{"formula": "orthorhombic Al2NbW5", "sg": "Cmmm", "xc": "optB88-vdW", "average DOS within approximately ±0.4 eV of the Fermi level [states/eV per atom]": 0.721}
{"formula": "monoclinic CoPt3Si8Ti2W2", "sg": "C2/m", "case": "P = 16 GPa", "xc": "DFT-r2SCAN", "average DOS within approximately ±0.4 eV of the Fermi level [states/eV per atom]": 0.410}
{"formula": "LaCoNb2O7Br", "sg": "P4/mmm", "case": "+0.75% biaxial strain in the (001) plane", "xc": "DFT-PBEsol", "average DOS within approximately ±0.4 eV of the Fermi level [states/eV per atom]": 0.361, "electron spin polarization in an energy window around EF [%]": -68.16, "maximum site-projected spin moment [μ_B]": 2.416, "strain energy Es [meV atom⁻¹]": 0.967, "average of the two in-plane principal stresses (tension taken as positive) [GPa]": 1.540}
{"formula": "tetragonal CGe2Pb3", "sg": "P-4m2", "xc": "DFT-HSE06", "average DOS within approximately ±0.4 eV of the Fermi level [states/eV per atom]": 0.174}
{"formula": "hexagonal Hf3InN2", "sg": "P63/mmc", "case": "P = 16 GPa", "xc": "DFT-PBEsol", "average DOS within approximately ±0.4 eV of the Fermi level [states/eV per atom]": 0.411}
{"formula": "orthorhombic AgIn5Y6", "sg": "Cmmm", "case": "uniaxially strained by -0.8% along [001]", "xc": "DFT-r2SCAN", "average DOS within approximately ±0.4 eV of the Fermi level [states/eV per atom]": 0.569}
{"formula": "tetragonal B3Cr5", "sg": "I4/mcm", "case": "strained +2.25% in shear between [001] and [100]", "xc": "DFT-HSE06", "average DOS within approximately ±0.4 eV of the Fermi level [states/eV per atom]": 0.518, "strain energy Es [meV atom⁻¹]": 3.326, "shear stress τ [GPa]": 5.343}
{"formula": "triclinic C8CrTa4WZr2", "sg": "P-1", "case": "under biaxial strain of -1.5% in the (001) plane", "xc": "DFT-HSE06", "average DOS within approximately ±0.4 eV of the Fermi level [states/eV per atom]": 0.227, "electron spin polarization in an energy window around EF [%]": -7.73, "maximum site-projected spin moment [μ_B]": 2.517, "strain energy Es [meV atom⁻¹]": 10.93, "average of the two in-plane principal stresses (tension taken as positive) [GPa]": -10.64}
{"formula": "rhombohedral Co6Ta7", "sg": "R-3m", "case": "under biaxial strain of +1% in the (0001) plane", "xc": "DFT-r2SCAN", "average DOS within approximately ±0.4 eV of the Fermi level [states/eV per atom]": 0.967, "strain energy Es [meV atom⁻¹]": 3.695, "average of the two in-plane principal stresses (tension taken as positive) [GPa]": 4.280}
{"formula": "monoclinic Bi3Fe2O9Ru", "sg": "C2/m", "xc": "BEEF-vdW", "average DOS within approximately ±0.4 eV of the Fermi level [states/eV per atom]": 0.607, "electron spin polarization in an energy window around EF [%]": -33.43, "maximum site-projected spin moment [μ_B]": 3.443}
{"formula": "tetragonal AgAuNi6Zn4", "sg": "I4/mmm", "xc": "DFT-PBEsol", "average DOS within approximately ±0.4 eV of the Fermi level [states/eV per atom]": 0.566, "modulus of rigidity (Hill average) [GPa]": 58.35, "Hill Young's modulus EH [GPa]": 157.6, "elastic stiffness constant C11 [GPa]": 272.5, "elastic stiffness constant C12 [GPa]": 90.22, "elastic stiffness constant C13 [GPa]": 166.7}
{"formula": "VSn4S10", "sg": "P-3m1", "case": "on the lattice of VSn4Se10", "xc": "BEEF-vdW", "average DOS within approximately ±0.4 eV of the Fermi level [states/eV per atom]": 0.238, "electron spin polarization in an energy window around EF [%]": 78.15, "maximum site-projected spin moment [μ_B]": 1.594}
{"formula": "trigonal CrSe8Te3", "sg": "P-3m1", "xc": "rev-vdW-DF2", "average DOS within approximately ±0.4 eV of the Fermi level [states/eV per atom]": 0.372, "electron spin polarization in an energy window around EF [%]": 49.16, "maximum site-projected spin moment [μ_B]": 2.511}
{"formula": "tetragonal B2Co9Ge4", "sg": "I-42m", "xc": "BEEF-vdW", "average DOS within approximately ±0.4 eV of the Fermi level [states/eV per atom]": 0.818, "electron spin polarization in an energy window around EF [%]": -28.48, "maximum site-projected spin moment [μ_B]": 0.657}
{"formula": "orthorhombic Bi4Ti", "sg": "Ibam", "xc": "DFT-r2SCAN", "average DOS within approximately ±0.4 eV of the Fermi level [states/eV per atom]": 0.605}
{"formula": "cubic Co", "sg": "Fm-3m", "case": "tetrahedral spin order", "xc": "DFT-PBEsol", "average DOS within approximately ±0.4 eV of the Fermi level [states/eV per atom]": 2.370, "maximum site-projected spin moment [μ_B]": 0.020, "experimental value": "Co (cubic close-packed (fcc), nanocrystalline, Fm-3m): ordered moment = 1.8 μB (film, 21.6 nm, for Co, 300 K, SQUID magnetometry)"}
{"formula": "monoclinic RhTiV", "sg": "P2/c", "case": "under biaxial strain of +3% in the (001) plane", "xc": "optPBE-vdW", "average DOS within approximately ±0.4 eV of the Fermi level [states/eV per atom]": 1.124}
{"formula": "monoclinic ordered Zn0.25Hg0.75P2", "sg": "C2/m", "case": "under biaxial strain of +1.5% in the (100) plane", "xc": "r2SCAN+D3(BJ)", "remark": "doubtful: a label or description may not fit the structure that was computed", "average DOS within approximately ±0.4 eV of the Fermi level [states/eV per atom]": 0.158, "strain energy Es [meV atom⁻¹]": 2.327, "average of the two in-plane principal stresses (tension taken as positive) [GPa]": 1.283}
{"formula": "Sc3As2Se", "sg": "P63/mmc", "xc": "LAK", "average DOS within approximately ±0.4 eV of the Fermi level [states/eV per atom]": 0.307}
{"formula": "trigonal Ag3In4Ni5", "sg": "P3m1", "case": "uniaxially strained by +1.5% along [11-20]", "xc": "DFT-PBEsol", "average DOS within approximately ±0.4 eV of the Fermi level [states/eV per atom]": 0.605, "tension-positive uniaxial stress [GPa]": 0.211}
{"formula": "rhombohedral TaTi3V6W2", "sg": "R-3m", "case": "R-3m ordering, 12% unlike pairs", "xc": "DFT-r2SCAN", "average DOS within approximately ±0.4 eV of the Fermi level [states/eV per atom]": 1.510, "relative energy E_rel (reference: R3m ordering) [meV atom⁻¹]": 0.623}
{"formula": "orthorhombic Ba2Cu3In9Sr", "sg": "Fmm2", "xc": "DFT-r2SCAN", "average DOS within approximately ±0.4 eV of the Fermi level [states/eV per atom]": 0.402}
{"formula": "monoclinic ordered TiPtSi0.5Ge0.5", "sg": "P21/m", "case": "P = 8 GPa", "xc": "r2SCAN+SOC", "remark": "doubtful: the average over energy may be far from the value at the Fermi level itself, and can even change the other way", "average DOS within approximately ±0.4 eV of the Fermi level [states/eV per atom]": 0.370}
{"formula": "UWB4", "sg": "Cmmm", "xc": "AM05+SOC", "remark": "doubtful: the average over energy may be far from the value at the Fermi level itself, and can even change the other way", "average DOS within approximately ±0.4 eV of the Fermi level [states/eV per atom]": 0.794}